DFT results

According to r2SCAN+rVV10, ordered NbSi0.75Ge0.25S (space group No. 121) has a DOS near EF (about ±0.4 eV) of 0.427 states/eV per atom.
According to r2SCAN, ordered Cd0.6Zn0.4Se0.4Te0.6 (space group No. 44) ((010) biaxial strain, ε = -1%) has a cell volume per atom of 29.5 Å^3/atom.
According to HSE06, BaTaNbO6 (space group No. 8) (+1.5% [001] uniaxial strain, lateral dimensions fixed) has a computed VBM–CBM gap of 5.20 eV.
According to LDA, ordered AlP0.25Sb0.75 (space group No. 121) (keeping the Al4AsSb3 lattice) has a computed VBM–CBM gap of 1.05 eV.
At the PBEsol level, Ti3RePt2 (space group No. 123) shows a formation energy of -0.75 eV atom⁻¹.
At the HSE06 level, ZrRhPdPt (space group No. 47) (remark: without LO-TO splitting) shows a top zone-centre optical mode of 206 cm⁻¹.
According to TM, ordered Sc0.5In0.5N (space group No. 160) has a hole effective mass (harmonic mean over directions) of 0.427 m0.
At the rSCAN level, NiPt (space group No. 123) (keeping the RuPt lattice) shows a DOS near EF (about ±0.2 eV) of 1.308 states/eV per atom, a mean Fermi velocity ⟨vF⟩ of 3.504 10⁵ m/s, a spin polarization near EF of -71.33 % and a largest local magnetic moment (spin contribution) of 0.971 Bohr magnetons. In experiments on unstrained Ni0.5Pt0.5 (alloy, Fm-3m), the ordered moment is 0.28 μB (for Ni, magnetic diffuse neutron scattering).
At the SevenNet-0 (machine-learned potential) level, BaSr2InO (space group P4/mmm) shows a softest optical mode frequency at q = 0 (negative if unstable) of 63.64 cm⁻¹.
According to PET-OMat-S (machine-learned potential), B2 cobalt monosilicide (+4.5% [001]/[110] shear strain) has a total energy per atom referenced to zero strain of 5.532 meV/atom and a shear stress τ of 3.705 GPa.
According to r2SCAN, ScGaAlN3 (space group No. 44) (+1.5% [010] uniaxial strain, lateral dimensions fixed) has a total energy per atom referenced to zero strain of 2.141 meV/atom and a σ (uniaxial, tension positive) of 4.873 GPa.
At the rVV10 level, Ge2Sb2S2Te3 (space group No. 160) shows a GH of 15.30 GPa, an E_Hill of 39.92 GPa, an elastic modulus C11 of 66.23 GPa, an elastic modulus C12 of 31.51 GPa and an elastic modulus C13 of 22.12 GPa.
At the PBEsol level, La2Rh3Ni (space group No. 166) shows a DOS near EF (about ±0.2 eV) of 0.564 states/eV per atom, a GH of 45.46 GPa, an E_Hill of 123.5 GPa, an elastic modulus C11 of 220.7 GPa, an elastic modulus C12 of 109.4 GPa and an elastic modulus C13 of 105.5 GPa.
At the r2SCAN level, ordered LiAlS1.5Se0.5 (space group No. 5) shows a highest phonon frequency at q = 0 for the cell used in the calculation of 435.4 cm⁻¹.
At the WC level, BaScAu2Ga2 (space group P-3m1) shows a cell volume per atom of 22.7 Å^3/atom.
According to MACE-MPA-0 (machine-learned potential), Nb6W (space group No. 12) has a cell volume per atom of 17.9 Å^3/atom.
At the LDA level, MoTiCN (space group No. 160) (at a pressure of 7.5 GPa) shows a DOS near EF (about ±0.2 eV) of 0.383 states/eV per atom and a mean Fermi velocity ⟨vF⟩ of 5.467 10⁵ m/s.
According to r2SCAN, Sr5Al (space group No. 155) has a formation energy of 0.14 eV atom⁻¹.
At the r2SCAN level, LuAl2Si2 (space group No. 164) ((0001) biaxial strain, ε = +0.8%) shows a softest optical mode frequency at q = 0 (negative if unstable) of 150.0 cm⁻¹.
According to r2SCAN, CrAu5 (space group No. 10) (remark: not the ground state) has a D_calc of 16.67 g/cm3, a mean distance to the closest neighbouring atom of 2.870 Å, a cell length a of 4.101 Å, a cell length b of 4.070 Å, a c lattice constant of 6.518 Å and a lattice parameter β (conventional cell) of 108.3 deg.
At the r2SCAN level, B1 strontium oxide (+2.4% [001]/[110] shear strain) shows a computed VBM–CBM gap of 3.72 eV. As measured, unstrained SrO (Fm-3m) has a band gap of 6.0 eV.
At the rMS-RPBEl level, LiCa2BiO (space group No. 123) shows a formation energy of -1.54 eV atom⁻¹.
At the r2SCAN level, MgLa2SnO6 (space group No. 148) shows a softest optical mode frequency at q = 0 (negative if unstable) of -29.35 cm⁻¹, a mean electronic dielectric constant ε∞ of 4.280, a n_avg (long-wavelength limit, mean over directions) of 2.069 and a double refraction (ne − no) of -0.076.
At the HSE06 level, ZrRhCuSi2 (space group No. 119) shows a DOS near EF (about ±0.2 eV) of 0.331 states/eV per atom.
According to r2SCAN, Ir2CuGa (space group Fm-3m) has a formation energy of -0.16 eV atom⁻¹.
At the vdW-DF3-opt1 level, Nb2Pb (space group I4/mmm) shows a computed VBM–CBM gap of 0.00 eV.
According to HSE03, Ba3Ca3Bi2SbH3 (space group R32) (at 8 GPa) (remark: without LO-TO splitting) has a top zone-centre optical mode of 1168 cm⁻¹.
At the OFR2 level, Ba2CuO3 (space group Immm) (+0.75% biaxial strain in the (001) plane) shows a computed VBM–CBM gap of 0.00 eV.
According to PBEsol, Zn3S2Te (space group No. 44) has a transverse wave speed cT in a polycrystalline solid of 2.487 km s⁻¹ and a θD from elastic constants of 296.1 K.
At the GFN1-xTB (tight binding) level, InAl2P2As (space group No. 119) (uniaxial strain ∥ [110]: -3.6%) shows a total energy per atom referenced to zero strain of 4.995 meV/atom and a σ (uniaxial, tension positive) of -1.856 GPa.
At the HSE06 level, V8Pd (space group No. 139) shows a cell volume per atom of 13.2 Å^3/atom.
At the r2SCAN level, NaZnSeH (space group No. 166) ((11-20) biaxial strain, ε = +1.5%) (remark: without LO-TO splitting) shows a top zone-centre optical mode of 1654 cm⁻¹.